Compound	Space group	experiment	Method	Volume per atom [Å³/atom]
C<sub>20</sub>H<sub>13</sub>NO<sub>2</sub>	P2<sub>1</sub>	-	r2SCAN+rVV10	10.0
FeNi	C2/m	FeNi (P4/mmm): volume 11.49 Å³/atom (diffraction)	DFT (r2SCAN)	11.2
CsSbSe<sub>2</sub>	P2<sub>1</sub>/c	volume 35.65 Å³/atom (diffraction)	r2SCAN+rVV10	35.2
Ni<sub>2</sub>Sb<sub>3</sub>	R-3c	-	DFT (r2SCAN)	19.7
DyGa	Cmcm	volume 24.02 Å³/atom (diffraction)	DFT (r2SCAN)	23.6
MoCo<sub>2</sub>Ru	P4/mmm	-	DFT (r2SCAN)	12.5
K<sub>4</sub>La<sub>3</sub>NpS<sub>8</sub>	R-3m	-	r2SCAN+rVV10	28.3
Ni12Sn3Si	P4/mmm	-	DFT (r2SCAN)	12.0
Nb<sub>3</sub>V<sub>5</sub>	Cmmm	-	DFT (r2SCAN)	15.2
K2MnBr4Cl2	C2/m	-	r2SCAN+U+rVV10	27.6
Ca3Ag8Al	R3m	-	DFT (r2SCAN)	20.9
YSb<sub>2</sub>	Cmce	-	r2SCAN+rVV10	27.6